Simulation summary

Q: What does PBEsol give for Fe2RuCo3Ni6 in Cm?
A: The ΔHf is 0.1 eV atom⁻¹.

Task: estimate the r2SCAN+rVV10 result for Mg substituting for Sb (site 2 of 2) in GeSb2Te4 in R3m (1 in 8).
Answer: unit-cell parameter a 4.223 Å, cell parameter along the c axis 41.61 Å, doped-site bond distance d_avg, averaged over the 6 nearest neighbours 2.970 Å and ΔV_atom/V_atom -2.063 %

Task: estimate the r²SCAN result for orthorhombic Al1 As2 In2 Sb1(1 0 0) surface in Imm2 (4.4 Å thick layer).
Answer: average nearest-neighbor distance ⟨dNN⟩ 2.540 Å, distance between the top and bottom atomic planes of the slab 2.899 Å and separation of the closest pair of atoms 2.389 Å

Task: estimate the HSE06@PBE result for a two-dimensional structure of As2 S4 Sb2 Se1 Te1.
Answer: calculated band gap Eg 1.0 eV

Task: estimate the vdW-DF-C09 result for a neutral Se-site vacancy (V(Se)) (site 2 of 2) in monoclinic Ag3 K1 Se2 in C2/m (vs. pure elements, 36 atoms/cell) (remark: doubtful: it includes the strain energy of another functional's geometry).
Answer: E_f 2.2 eV

Q: What does PET-OMat-S (machine-learned potential) give for tetragonal Bi1 Br4 Cl2 Cs2 In1 in I4/mmm?
A: The cell volume per atom is 41 A^3/atom.

Q: What does AM05 give for a sheet of CdTiBr6?
A: The ΔHf is -1.2 eV atom⁻¹.

Task: estimate the rev-vdW-DF2 result for As substituting for Se (next to 3 Nb) in VNbSe2S2 in P3m1 (1 in 8).
Answer: density of states within about 0.4 eV of the Fermi energy 0.623 states/eV per atom, spin polarization near the Fermi level 10.17 % and maximum site-projected spin moment 0.718 Bohr magnetons

Q: What does HSE06@PBE give for trigonal Ge2 Sb2 Se5 in P-3m1?
A: The calculated smallest direct gap is 0.453 eV.

Task: estimate the HSE06 result for rhombohedral Cd1 Cl6 Si1 in R3.
Answer: calculated smallest direct gap 5.117 eV

Task: estimate the PET-MAD-S 1.6 (machine-learned potential) result for hexagonal La1 Sr1 in P-6m2.
Answer: min. optical phonon freq. at Γ (imag. as negative) 44.46 cm-1

Task: estimate the WC result for rhombohedral B1 Nb1 Si1 Zr1(11-20) surface in R3m (5.1 Å thick layer).
Answer: E_vac − EF 3.7 eV

Task: estimate the PBEsol result for monoclinic Ge1 Si4 Sn3 in Pm.
Answer: cell volume per atom 26 A^3/atom

Task: estimate the PBE result for neutral Sb on the Ga site (Sb(Ga)) (next to 3 As and 1 Sb) in CuPt-ordered Ga₂AsSb in R3m (vs. pure elements, 28 atoms/cell).
Answer: E_f 1.6 eV

Q: What does PBEsol give for vacancy-ordered double perovskite Rb₂WCl₆ in Fm-3m?
A: The unit-cell parameter a is 9.843 Å, the crystallographic density Dx is 3.952 g/cc, the average nearest-neighbor distance ⟨dNN⟩ is 2.610 Å and the separation of the closest pair of atoms is 2.361 Å.
Measurements on it find a = 9.957 Å (293 K, diffraction).

Q: What does PBEsol give for neutral Sc on the Y site (Sc(Y)) in monoclinic In1 N4 Sc2 Y1 in P2/m (calculated in a cell of 32 atoms)?
A: The average outward displacement of the defect's nearest neighbors is -0.066 Å and the maximum displacement of a host atom from its unrelaxed position is 0.069 Å.

Q: What does PBE give for the (001) surface of Au in Fm-3m (6.2 Å film)?
A: The average nearest-neighbor distance ⟨dNN⟩ is 2.916 Å, the distance between the top and bottom atomic planes of the slab is 4.095 Å and the separation of the closest pair of atoms is 2.916 Å.

Task: estimate the LDA result for a neutral Si-site vacancy (V(Si)) in tetragonal Si1 Ta2 in I4/mcm (24-atom cell, Si-rich growth conditions).
Answer: E_f 3.6 eV

Task: estimate the CHGNet 0.3.0 (machine-learned potential) result for tetragonal C1 Na1 in I4₁/acd.
Answer: cell volume per atom 18 A^3/atom
Experiment gives C1 Na1 (I41/acd) a volume of 18.01 Å³/atom (diffraction).

Q: What does PBE+D3(BJ) give for a two-dimensional structure of hexagonal Ga1 In1 Te2 in P6₃mc (1L nanosheet) (remark: doubtful)?
A: The electron band mass is 0.13 m₀.

Task: estimate the MACE-MPA-0 (machine-learned potential) result for a neutral Fe-site vacancy (V(Fe)) (next to 3 Co, 10 Fe and 1 Pt) in rhombohedral Co1 Fe6 Pt1 in R-3m (vs. pure elements, 32 atoms/cell).
Answer: E_f 2.1 eV

Q: What does GLLB-SC give for a two-dimensional structure of monoclinic S1 Se1 Sn1 in C2/m (2-layer slab) (remark: doubtful)?
A: The electron band mass is 0.36 m₀.

Q: What does PBEsol give for Nb on the Mo site (Nb(Mo)) in tetragonal Mo1 W3 in I4/mmm (12.5% Nb doping, +1% biaxial strain in the (001) plane)?
A: The unit-cell parameter a is 4.494 Å, the cell parameter along the c axis is 6.266 Å, the doped-site bond distance d_avg, averaged over the 8 nearest neighbours is 2.756 Å and the ΔV_atom/V_atom is 0.361 %.

Q: What does SevenNet-0 (machine-learned potential) give for neutral Cu on the Ru site (Cu(Ru)) in rhombohedral Al4 Cu1 Ru1 in R-3m (vs. pure elements, 24 atoms/cell)?
A: The E_f is 0.4 eV.